{"formula": "WPI", "sg": "P-6m2, #187", "xc": "DFT-LDA", "density of electronic states g(E) within roughly 0.2 eV on either side of the Fermi level [states/eV per atom]": 0.561}
{"formula": "Ti2TaHfSi4", "sg": "Pmmm, #47", "xc": "DFT (PBE)", "density of electronic states g(E) within roughly 0.2 eV on either side of the Fermi level [states/eV per atom]": 0.557}
{"formula": "Sn2Cu3Ag3", "sg": "Pmm2, #25", "case": "-1% biaxial strain in the (001) plane", "xc": "DFT (PBEsol)", "remark": "doubtful: the k-mesh, or the interpolation on it, may be too coarse", "density of electronic states g(E) within roughly 0.2 eV on either side of the Fermi level [states/eV per atom]": 0.271}
{"formula": "WHfCN", "sg": "P4/mmm", "xc": "LDA (VWN)", "density of electronic states g(E) within roughly 0.2 eV on either side of the Fermi level [states/eV per atom]": 0.491, "mean Fermi velocity ⟨v_F⟩ [10⁵ m/s]": 6.449}
{"formula": "Sn2In2Au", "sg": "Aea2, #41", "case": "+1.5% biaxial strain in the (001) plane", "xc": "DFT (PBE)", "remark": "doubtful", "density of electronic states g(E) within roughly 0.2 eV on either side of the Fermi level [states/eV per atom]": 0.455}
{"formula": "SnHfO2Se2", "sg": "Cmmm, #65", "case": "at 16 GPa", "xc": "DFT (PBEsol)", "remark": "doubtful", "density of electronic states g(E) within roughly 0.2 eV on either side of the Fermi level [states/eV per atom]": 0.095}
{"formula": "La2NiAlO6", "sg": "P4/mmm", "xc": "DFT (PBE)", "density of electronic states g(E) within roughly 0.2 eV on either side of the Fermi level [states/eV per atom]": 0.193}
{"formula": "GeSi3C", "sg": "R3m, #160", "case": "+2.4% biaxial strain in the (0001) plane", "xc": "rev-vdW-DF2", "density of electronic states g(E) within roughly 0.2 eV on either side of the Fermi level [states/eV per atom]": 0.052, "ΔE vs. the undeformed cell [meV/atom]": 11.97, "⟨σ_∥⟩ (tension positive) [GPa]": 4.603}
{"formula": "AlB2-type magnesium diboride", "xc": "DFT (PBE)", "density of electronic states g(E) within roughly 0.2 eV on either side of the Fermi level [states/eV per atom]": 0.235, "mean Fermi velocity ⟨v_F⟩ [10⁵ m/s]": 8.336, "orientationally averaged unscreened plasma frequency [eV]": 7.045, "in-plane Drude plasma frequency [eV]": 7.165, "Drude plasma energy ħω_p along the c axis [eV]": 6.798, "product of resistivity and electron mean free path, averaged over directions [10⁻¹⁶ Ω m²]": 9.061, "experiment": "plasma energy 6.3 eV (roughly, along c, from the spectral weight below 1.7 eV, at room temperature, by ellipsometry and reflectivity, on a single crystal), plasma energy 6.3 eV (in the basal plane, 295 K, ellipsometry and reflectivity)"}
{"formula": "hexagonal close-packed metallic lead", "xc": "PBE+rVV10L", "density of electronic states g(E) within roughly 0.2 eV on either side of the Fermi level [states/eV per atom]": 0.544, "mean Fermi velocity ⟨v_F⟩ [10⁵ m/s]": 11.62}
{"formula": "Au3Pt4", "sg": "R3m, #160", "case": "+1% uniaxial strain along [0001]", "xc": "DFT (PBE)", "density of electronic states g(E) within roughly 0.2 eV on either side of the Fermi level [states/eV per atom]": 0.906}
{"formula": "PdBe5", "sg": "F-43m, #216", "case": "+1% biaxial strain in the (110) plane, other dimensions held", "xc": "DFT (PBEsol)", "density of electronic states g(E) within roughly 0.2 eV on either side of the Fermi level [states/eV per atom]": 0.151}